{"compound": "K₂TaNbO₆", "space_group": "P4mm", "system": "+1.5% uniaxial strain parallel to [100]", "method": "WC", "calculated Eg^dir [eV]": 2.272}
{"compound": "AsSbSeTe₂", "system": "ultrathin sheet, in-plane εxx = εyy = +3%", "method": "HSE", "calculated band gap Eg [eV]": 0.75}
{"compound": "SnSSe", "space_group": "P3m1", "method": "HSE", "calculated band gap Eg [eV]": 1.20, "measured": "SnSSe (alloy, P-3m1): band gap 1.59 eV (nanostructure, diffuse reflectance)"}
{"compound": "Na2InPb", "space_group": "F-43m", "method": "r²SCAN", "atomic volume [Å³ per atom]": 27.2}
{"compound": "Pb₂SnZrO₆", "space_group": "P4/mmm", "method": "HSE06@PBE", "calculated Eg^dir [eV]": 3.581}
{"compound": "Mg₃Hg", "space_group": "Pm-3m", "method": "PET-OMat-S (machine-learned potential)", "atomic volume [Å³ per atom]": 21.4, "measured": "Mg3Hg (R32): volume 21.68 Å³/atom (diffraction)"}
{"compound": "Pb₅SSe₄", "space_group": "Immm", "method": "GGA-PBEsol", "ΔHf [eV/atom]": -0.54}
{"compound": "MnFeAu2", "space_group": "Pmmm", "method": "GGA-PBEsol", "magnetic moment [μB/atom]": 0.00}